Benchmark for Cs2NaVCl6 (Fm-3m)

### Band gap
| source | value | notes |
|---|---|---|
| PBEsol | 0.00 eV | calculated |
| r2SCAN+U+rVV10 | 1.51 eV | calculated |
| HSE06 | 2.96 eV | calculated |
| LDA | 0.00 eV | calculated |
| r²SCAN | 0.00 eV | calculated |
| r2SCAN+rVV10 | 0.85 eV | calculated |
| measured | 2.64 eV | optical absorption |

### Lattice constant a
| source | value | notes |
|---|---|---|
| r²SCAN | 10.33 Å | calculated |
| measured | 10.35 Å | - |

### Volume
| source | value | notes |
|---|---|---|
| LDA | 24.85 Å³/atom | calculated |
| PET-OMat-S (machine-learned potential) | 28.85 Å³/atom | calculated |
| r2SCAN+U+rVV10 | 26.99 Å³/atom | calculated |
| r²SCAN | 27.56 Å³/atom | calculated |
| r2SCAN+rVV10 | 26.92 Å³/atom | calculated |
| PBEsol | 26.75 Å³/atom | calculated |
| measured | 27.72 Å³/atom | 296 K, diffraction |